Simulation summary

Calculations on trigonal CdZnTe2(11-20) in P3m1 (6.6-Å-thick slab) with PBE0@PBE yield an electron affinity of 2.95 eV.
With PET-OMat-S (machine-learned potential), we obtain for Sb substituting for Si (site 2 of 3) in Zr2Ti2Si3Ge in P1 (1 in 12) a substitutional energy of 1.35 eV.
With PBEsol, we obtain for B20 manganese monosilicide(0 0 1) (9.0-Å-thick slab) (remark: doubtful: it includes the strain energy of another functional's geometry) a surface energy γ of 2.44 J/m².
With r2SCAN, we obtain for Pb substituting for Al (next to 9 Al and 5 Ru) in Ru2Al3 in I4/mmm (1 in 15) a density of electronic states g(E) within roughly 0.4 eV on either side of the Fermi level of 0.268 states/eV per atom.
Calculations on a neutral Co vacancy (next to 8 Co and 4 Pt) in tetragonal FeCo6Pt in P4/mmm (32-atom simulation cell, with respect to the elemental phases) with SevenNet-0 (machine-learned potential) yield a formation enthalpy of 0.58 eV.
With HSE06, we obtain for cubic silicon(0 0 1) in Ia-3 (film thickness: 13.3 Å, termination: H) a valence band maximum below the vacuum level of 4.55 eV.
Calculations on orthorhombic SnSi2Ge3 in Pmn2_1 with LAK yield a directionally averaged hole effective mass (harmonic mean) of 0.218 m0.
With WC, we obtain for As on the Si site (next to 5 Si and 5 W) in orthorhombic TaW3Si8 in Fmmm (substituted fraction x = 1/16) (remark: doubtful: it includes the strain energy of another functional's geometry) a substitutional energy of 1.00 eV.
With PBEsol, we obtain for SnGeCSiO8 in Imm2 a calculated band gap Eg of 2.02 eV.
With LDA, we obtain for Zr3Ti11MoN15 in Cm a density of electronic states g(E) within roughly 0.4 eV on either side of the Fermi level of 0.408 states/eV per atom.
Calculations on a (100) film of ruthenium monophosphide (slab thickness of about 8 Å) with PBE yield a workfunction of 4.90 eV.
Calculations on a neutral C vacancy (next to 3 Al and 3 Zn) in rhombohedral ZnAl3C3 in R3m (28-atom simulation cell, with respect to the elemental phases) with PET-OMAD-S (machine-learned potential) yield a formation enthalpy of -1.29 eV.
Calculations on rhombohedral GaAlO3(11-20) in R3c (4.9-Å-thick slab) with PBEsol yield an electron affinity of 4.78 eV.
Calculations on orthorhombic RhIrO4(1 0 0) in Cmmm (9.6-Å-thick slab) with revPBE yield a workfunction of 6.13 eV.
With PBEsol, we obtain for a sheet of PtSSe (remark: doubtful) a valence band maximum below the vacuum level of 6.34 eV.
With HSE06@PBE, we obtain for rhombohedral PbSiC2 in R3m a calculated lowest direct bandgap of 1.480 eV.
With PBE, we obtain for Pd on the Cu site in orthorhombic AgCuAl6 in Pmmm (substituted fraction x = 1/4) (remark: doubtful) a density of electronic states g(E) within roughly 0.4 eV on either side of the Fermi level of 0.314 states/eV per atom.
Calculations on cubic In3GaP4 in P-43m with PBE yield a calculated band gap Eg of 0.62 eV. Experiment gives In0.75Ga0.25P (P63mc) a band gap of 1.6 eV (nanostructure, 10 K, photoluminescence assigned to band-to-band emission).
With r2SCAN, we obtain for orthorhombic Al5PAs3Sb(0 1 0) in Imm2 (8.2-Å-thick slab) (remark: doubtful: it includes the strain energy of another functional's geometry) a surface energy γ of 0.80 J/m².
Calculations on rhombohedral Mn3Fe4 in R-3m with MEAM (force field) yield an elastic stiffness c44 of 64.50 GPa and a νH of 0.287.
Calculations on Ge on the In site (next to 1 In and 3 Te) in trigonal In3GaTe2Se2 in P3m1 (substituted fraction x = 1/12) with r2SCAN+D3(BJ) (remark: doubtful: the moment doesn't fit the electron count, so bands are partly filled on this k-mesh) yield a total magnetic moment per cell of 0.646 μB and a maximum local spin moment of 0.071 μB.
Calculations on rock-salt vanadium carbide(0 0 1) (6.2-Å-thick slab) with PBEsol yield a workfunction of 4.14 eV. Experiment gives VC (Fm-3m) a work function of 3.85 eV (298 K).
With HSE06, we obtain for tetragonal BaPbTi2O6 in I4mm (remark: doubtful: it includes the strain energy of another functional's geometry) an E_mix (ref. BaTiO3 and PbTiO3, both P4mm) of 4.366 meV per atom.
Calculations on rhombohedral Zn5S2Te3(11-20) in R3m (6.1-Å-thick slab) with PBEsol yield an electron affinity of 3.75 eV.
Calculations on the (11-20) surface of CoCuSi4 in R-3m (7.7 Å film) with PBE (remark: doubtful: it includes the strain energy of another functional's geometry) yield a surface energy γ of 1.12 J/m².
With PBE0@PBE, we obtain for a neutral Ga-on-Al antisite defect in monoclinic Ga2Al2GeO8 in C2/m (26 atoms per supercell) a calculated max. energy gap near EF of 5.579 eV and a calculated electronic gap between occupied and empty levels of 5.579 eV.
With PBEsol, we obtain for In2GaAl9N12 in P31m a conduction-band effective mass of 0.27 m0.
Calculations on a (001) film of Mo2Fe (slab thickness ca. 13 Å, Miller indices {110} in the underlying cubic lattice, Re substitution at the outermost Mo positions) with PBEsol yield a magnetization M of 0.75 μ_B/atom.
With PBE, we obtain for orthorhombic iron tetraboride(0 1 0) (10.5-Å-thick slab) (remark: doubtful: it includes the strain energy of another functional's geometry) a surface energy γ of 3.47 J/m².
With PBE, we obtain for tetragonal Ti2AgCu(1 1 0) in P4mm (6.7-Å-thick slab) a density of electronic states g(E) within roughly 0.2 eV on either side of the Fermi level of 1.145 states/eV per atom.
Calculations on Al3In2GaN6 in P1 with PW91 (remark: doubtful: it includes the strain energy of another functional's geometry) yield an E_mix (ref. AlGaN2 and AlInN2, both Cm) of -6.107 meV per atom.
With PBE, we obtain for defect chalcopyrite zinc gallium selenide a directionally averaged hole effective mass (harmonic mean) of 0.299 m0.